## TiSiO4 (space group Cmmm), (100) surface, 12.6 Å film
r²SCAN+rVV10 results
CBM depth below vacuum: 6.25 eV

## BiSbSe3 (space group R3m), 2D slab, 2L
DFT-HSE06 results
remark: doubtful
CBM depth below vacuum: 5.02 eV

## 2H-tungsten(IV) telluride (space group P6_3/mmc), 2D slab, 3L
PBE0@PBE results
CBM depth below vacuum: 3.18 eV

## ordered Sn0.5Ge0.5O2 (space group Cmmm), (010) face, 6.6 Å thick
PW91 results
CBM depth below vacuum: 6.42 eV

## tungstenite (tungsten(IV) sulfide) (space group P6_3/mmc), 2D slab, 1-layer slab
HSE06@PBE results
CBM depth below vacuum: 3.45 eV
measured: WS2 (R3m): electron affinity = 3.62 eV (film, 1 layer, inverse photoemission with UPS)

## germanium carbide, 2D slab
DFT-PBEsol results
CBM depth below vacuum: 2.90 eV

## ordered Ge0.5SiSn0.5C (space group P3m1), (11-20) face, 3.5 Å thick
DFT-PBEsol results
CBM depth below vacuum: 4.18 eV

## ZrGeO4 (space group I41/a), (001) surface, 8.0 Å film
DFT-PBE results
CBM depth below vacuum: 3.85 eV

## monoclinic HfO2 (space group P21/c), (010) surface, 5.2 Å film
DFT-PBE results
CBM depth below vacuum: 1.38 eV
measured: HfO2 (phase not stated): electron affinity = 2.5 eV

## ZnSiPAs (space group R3m), (11-20) face, 7.7 Å thick
DFT (LDA) results
CBM depth below vacuum: 4.92 eV

## InAlO3 (space group R3m), (11-20) surface, 9.7 Å film
DFT-r2SCAN results
CBM depth below vacuum: 4.02 eV

## GeS (space group R3m), (11-20) surface, 5.6 Å film
BLYP results
CBM depth below vacuum: 3.76 eV
measured: GeS (Pnma): electron affinity = 4.11 eV (photoemission ionisation energy minus band gap)